{"formula": "Ir8Pt", "sg": "I4/mmm", "xc": "HSE06", "remark": "without LO-TO splitting", "top optical phonon [cm-1]": 202}
{"formula": "La2YIn3S6", "sg": "C2/m", "xc": "optB88-vdW", "remark": "doubtful: it includes the strain energy of another functional's geometry", "energy of formation [eV/atom]": -1.72}
{"formula": "NbMnFeGa", "sg": "P-43m", "xc": "MACE-MPA-0 (machine-learned potential)", "energy of formation [eV/atom]": -0.23}
{"formula": "CaIn2S4", "sg": "R3m", "xc": "TM", "remark": "doubtful: it includes the strain energy of another functional's geometry", "energy of formation [eV/atom]": -0.92}
{"formula": "MoMnCu6", "sg": "P-6m2", "xc": "PBEsol+DMFT", "remark": "not the ground state", "largest lasting moment of a d shell in the paramagnet [μB]": 3.664, "largest instantaneous moment of a d shell [μB]": 3.775}
{"formula": "Pb4GeTe5", "sg": "I4", "xc": "GLLB-SC", "mean electron mass [m_e]": 0.26}
{"formula": "GaBr2I", "sg": "C2/m", "xc": "PET-OMat-S+D3(BJ) (machine-learned potential)", "shear modulus (Hill average) [GPa]": 2.56, "Young's modulus (Hill average) [GPa]": 6.84, "Poisson's ratio (Hill average)": 0.338}
{"formula": "LiGeBiTe3", "sg": "P3m1", "xc": "LDA", "elastic Debye temperature [K]": 207.4}
{"formula": "AlNbO4", "sg": "Cmcm", "xc": "TASK", "hole mass (harmonic mean over directions) [m_e]": 1.392}
{"formula": "LiLu2NbO6", "sg": "P21/c", "xc": "PBEsol", "remark": "doubtful", "hole mass (harmonic mean over directions) [m_e]": 2.720}
{"formula": "Be2BO3H", "sg": "R-3c", "case": "+3% biaxial (0001) strain at constant perpendicular cell length", "xc": "HSE06", "mean distance to the nearest neighbour [Å]": 1.429, "shortest distance from Be to its first shell of neighbours [Å]": 1.484, "longest distance from Be to its first shell of neighbours [Å]": 1.663}
{"formula": "PtPdNi2SiGe3", "sg": "Pm", "case": "ε_[001] = -0.8%, uniaxial", "xc": "PBEsol", "volume [Å³/atom]": 14.2}
{"formula": "Ba3Y4O9", "sg": "R3", "case": "biaxially strained by +1% in the (10-10) plane", "xc": "PBEsol", "lattice constant c [Å]": 25.53, "density [g/cm³]": 5.605, "mean distance to the nearest neighbour [Å]": 2.301, "shortest distance from O to its first shell of neighbours [Å]": 2.193, "longest distance from O to its first shell of neighbours [Å]": 2.447, "strain normal to the (10-10) plane [%]": -0.765, "measured": "unstrained Ba3Y4O9 (R3): a = 6.11, c = 25.187 Å (293 K, X-ray and neutron powder diffraction)"}
{"formula": "Ca2Al2O5", "sg": "Ima2", "xc": "HSE06", "computed smallest direct gap [eV]": 5.309}
{"formula": "Sn2C9Si5", "sg": "R3m", "xc": "GFN1-xTB (tight binding)", "remark": "doubtful: it relaxed to a cell whose proportions differ from the given one's by over 8%", "volume [Å³/atom]": 11.7}
{"formula": "Pb2SnO4", "sg": "I4/mmm", "case": "12 GPa", "xc": "PBEsol", "computed smallest direct gap [eV]": 2.027}
{"formula": "ZrCuGe", "sg": "I4/mmm", "xc": "PET-OMat-S (machine-learned potential)", "volume [Å³/atom]": 16.6}
{"formula": "Sr2LuO3F", "sg": "P4/nmm", "xc": "r²SCAN", "energy of formation [eV/atom]": -3.50}
{"formula": "Sr2PdGa3", "sg": "Fmmm", "xc": "BEEF-vdW", "energy of formation [eV/atom]": -0.56}
{"formula": "SnSi5N8", "sg": "I-4", "case": "fixed GeSi5N8 cell", "xc": "DD-RSH-CAM", "computed band gap [eV]": 5.88}
{"formula": "BaBi2HfO6", "sg": "R3", "xc": "MACE-MPA-0 (machine-learned potential)", "volume [Å³/atom]": 16.8}
{"formula": "HfFe4Pt", "sg": "F-43m", "case": "spins parallel", "xc": "PBEsol+SOC", "net moment [μB/atom]": 1.28}
{"formula": "SrMg2Au2In2", "sg": "R-3m", "xc": "HSE06", "energy of formation [eV/atom]": -0.44}
{"formula": "Fe3GaN", "sg": "Cmcm", "xc": "r²SCAN", "lattice constant a [Å]": 2.814, "lattice constant b [Å]": 10.04, "lattice constant c [Å]": 7.684, "density [g/cm³]": 7.688, "mean distance to the nearest neighbour [Å]": 2.043, "shortest distance from Ga to its first shell of neighbours [Å]": 2.466}